* shandite Co₃Sn₂S₂: LDA (remark: doubtful: it includes the strain energy of another functional's geometry) heat of formation -0.5 eV per atom
* TaCdSe₂ in P6̄m2, No. 187: rev-vdW-DF2 heat of formation -0.6 eV per atom
* Cu2HgCl4 in I-42m: r²SCAN heat of formation -0.6 eV per atom
* LiGaS2 in R3m: MACE-MPA-0 (machine-learned potential) heat of formation -0.9 eV per atom
* Ti₆GaAs in P6̄m2, No. 187: RPBE (remark: doubtful: it includes the strain energy of another functional's geometry) heat of formation -0.3 eV per atom
* CuAsF₄ in R3̄m, No. 166: PBE heat of formation -1.4 eV per atom
* Sc₂InGaS₆ in R3, No. 146: MACE-MPA-0 (machine-learned potential) heat of formation -1.2 eV per atom
* ScTaO₄ in I4̄m2, No. 119: SevenNet-l3i5 (machine-learned potential) heat of formation -3.2 eV per atom
* Hf₂TiN₃ in I4/mmm, No. 139: r²SCAN (remark: doubtful: it includes the strain energy of another functional's geometry) heat of formation -2.0 eV per atom
* Ga₄TeSeS₂ in Pm, No. 6: PET-OMat-S (machine-learned potential) heat of formation -0.5 eV per atom
* Al₃GaO₆ in R3, No. 146: LDA heat of formation -3.3 eV per atom
* LiBaGaP2 in I-4m2: RPBE heat of formation -0.8 eV per atom
* 312 MAX phase Ti₃C₂Sn: PBEsol heat of formation -0.9 eV per atom
* Sc₂Ru₃Cu₃C₂ in P4̄m2, No. 115: PET-OMat-S (machine-learned potential) heat of formation -0.1 eV per atom
* In₂GaTe₃ in P3̄m1, No. 164: PBEsol heat of formation -0.3 eV per atom
* Ge₃As₄ in P31c, No. 159: SevenNet-l3i5 (machine-learned potential) heat of formation 0.1 eV per atom
* CoNi₃Si₂ in Pmc2₁, No. 26: SCAN (remark: doubtful: it includes the strain energy of another functional's geometry) heat of formation -0.5 eV per atom
* FeGe₂ in P4/mmm, No. 123: r²SCAN (remark: doubtful: it includes the strain energy of another functional's geometry) heat of formation 0.1 eV per atom
* NaPF4 in Cmcm: SevenNet-0+D3(BJ) (machine-learned potential) heat of formation -2.3 eV per atom
* ZrNbSiGe in Pmm2, No. 25: PBE heat of formation -0.4 eV per atom
* SnGeS2 in R-3m: PBEsol heat of formation -0.4 eV per atom
* MoNb₇N₈ in P2/m, No. 10: PBE (remark: doubtful: it includes the strain energy of another functional's geometry) heat of formation -0.9 eV per atom
* NiMo in Pm3̄m, No. 221: MACE-MPA-0 (machine-learned potential) heat of formation 0.3 eV per atom
* Sb₂GaP₃ in P6̄m2, No. 187: PBEsol heat of formation 0.2 eV per atom
* MoHfP₂ in P3̄m1, No. 164: LDA heat of formation -1.0 eV per atom
* InGaS2 in P-6m2: r²SCAN (remark: doubtful: it includes the strain energy of another functional's geometry) heat of formation -0.7 eV per atom
* Mn2NiO3 in P-3m1: PBEsol (remark: doubtful) heat of formation -1.0 eV per atom
* NaLiMn₂F₇ in Imm2, No. 44: PBE+U heat of formation -2.9 eV per atom
* SiGa in I4̄m2, No. 119: LDA+SOC (remark: doubtful: it includes the strain energy of another functional's geometry) heat of formation 0.2 eV per atom
* SiHfSe4 in Cmmm: PET-OMAD-S (machine-learned potential) heat of formation -0.6 eV per atom
* CsLiBi₂O₆ in R3, No. 146: PW91 (remark: doubtful: it includes the strain energy of another functional's geometry) heat of formation -1.1 eV per atom
* zinc-blende GaN in F-43m: r2SCAN+D3(BJ) (remark: doubtful: it includes the strain energy of another functional's geometry) heat of formation -0.6 eV per atom [observed: GaN (P63mc): formation enthalpy = -100 kJ/mol]